DFT (PBE) predicts that δ-H2Y [Fm-3m] has a formation energy of -0.7 eV/atom. As measured, H2Y (Fm-3m) has a formation enthalpy of -221.8 kJ/mol, or -0.7663 eV/atom (cubic, 298 K). RPA predicts that antiferroelectric CKN (on the r2SCAN structure) has a formation energy of -0.4 eV/atom. When CKN (Fm-3m) is measured, the formation enthalpy is -113 kJ/mol (298 K). r2SCAN+rVV10 gives L12 Cu3Au [Pm-3m] a formation energy of 0.0 eV/atom. Experiment gives it a formation enthalpy of -29 kJ/mol (320 K). HSE06+D3 gives hercynite (Al2FeO4) (remark: D3 may have made this false) a formation energy of -2.8 eV/atom. In the lab, Al2FeO4 (Fd-3m) shows a formation enthalpy of -1966 kJ/mol. DFT (PBEsol) predicts that Ir3La [R-3m] has a formation energy of -0.5 eV/atom. HSE06+D3 predicts that Laves phase Bi2Cs [Fd-3m] has a formation energy of -0.4 eV/atom. LAK predicts that chalcopyrite CuFeS2 has a formation energy of -0.6 eV/atom. When CuFeS2 (I-42d) is measured, the formation enthalpy is -190.4 kJ/mol (tetragonal, 298 K). revPBE+D3 predicts that InN has a formation energy of 0.1 eV/atom. Experiment gives InN (P63mc) a formation enthalpy of -4.8 kcal/mol (298 K). DFT (r2SCAN) gives monticellite (CaMgSiO4) [Pnma] a formation energy of -3.2 eV/atom. Experimentally, CaMgSiO4 (Pnma) has a formation enthalpy of -2262.7 kJ/mol, or -3.3502 eV/atom (monticellite, 298.15 K). DFT (r2SCAN) gives β-MgMoO4 a formation energy of -2.5 eV/atom. Experiment gives MgMoO4 (C2/m) a formation enthalpy of -329.9 kcal/mol (298 K). r2SCAN-L predicts that CdCs2Ge3S8 [P212121] has a formation energy of -0.8 eV/atom. vdW-DF2 predicts that AsYb [Fm-3m] has a formation energy of -1.1 eV/atom. Experimentally, it has a formation enthalpy of -61.8 kcal/mol (NaCl structure). DFT (PBEsol) predicts that niggliite (PtSn) has a formation energy of -0.6 eV/atom. In the lab, it shows a formation enthalpy of -117 kJ/mol, or -0.607 eV/atom (NiAs type, 298 K). optB86b-vdW predicts that S3Th2 [Pnma] has a formation energy of -2.1 eV/atom. Measurements on it find a formation enthalpy of -1082.7 kJ/mol (298 K). revPBE gives Cu2Sb [P4/nmm] a formation energy of 0.0 eV/atom. Experiment gives it a formation enthalpy of -11.7 kJ/mol (298 K). revPBE+D3 predicts that La5Si3 [I4/mcm] has a formation energy of -0.7 eV/atom. r2SCAN+rVV10, corrected for spin-orbit coupling gives scheelite O4SrW [I41/a] a formation energy of -2.9 eV/atom. In the lab, O4SrW (I41/a) shows a formation enthalpy of -1639 kJ/mol (298 K, Barin's thermochemical tables). PET-OMATPES (a learned potential that was trained on r2SCAN), at its own relaxed structure and not DFT's predicts that GeRu2V [Fm-3m] has a formation energy of -0.4 eV/atom. optB86b-vdW predicts that Ag2O4W [Pnn2] has a formation energy of -1.3 eV/atom. As measured, Ag2O4W (phase not stated) has a formation enthalpy of -221.2 kcal/mol (298 K). HSE06+D3 predicts that KDP-type AsH6NO4 has a formation energy of -0.9 eV/atom. Measurements on it find a formation enthalpy of -1052 kJ/mol, or -0.9086 eV/atom (298 K). hybrid DFT (HSE06) gives orthorhombic Ba2O4Si a formation energy of -3.1 eV/atom. In the lab, it shows a formation enthalpy of -3.383 eV/atom (298 K). optB88-vdW gives Ba2O8V2Zn [P21/c] a formation energy of -2.9 eV/atom. RPBE gives Au2Zr [I4/mmm] a formation energy of -0.6 eV/atom. vdW-DF2 gives I2O6Pd [Pbca] a formation energy of -0.4 eV/atom. HSE06+D3 predicts that hexagonal B2Re has a formation energy of -0.5 eV/atom. DFT (r2SCAN) gives BaZnF4 [Cmc21] a formation energy of -3.4 eV/atom. SCAN gives rhombohedral F3Ti a formation energy of -3.7 eV/atom. Experimentally, it has a formation enthalpy of -1435.5 kJ/mol, or -3.7195 eV/atom (298.15 K). r2SCAN+rVV10, corrected for spin-orbit coupling gives GeHfO4 [I41/a] a formation energy of -2.9 eV/atom. r2SCAN+D4 gives BiITe [P3m1] a formation energy of -0.4 eV/atom. In experiments on it, the formation enthalpy is -82.58 kJ/mol, or -0.2853 eV/atom (298 K, EMF data of Aliev and Babanly 2008). revTPSS predicts that B2 RuSc [Pm-3m] has a formation energy of -0.5 eV/atom. As measured, it has a formation enthalpy of -89 kJ/mol (powder, direct synthesis calorimetry). rev-vdW-DF2 predicts that PrAlO3 [R-3c] has a formation energy of -3.5 eV/atom. MACE-MPA-0 (a learned potential that was trained on PBE), at its own relaxed structure and not DFT's predicts that alpha-NbO2 has a formation energy of -2.4 eV/atom. When it is measured, the formation enthalpy is -796 kJ/mol, or -2.75 eV/atom (298 K, thermochemical tables).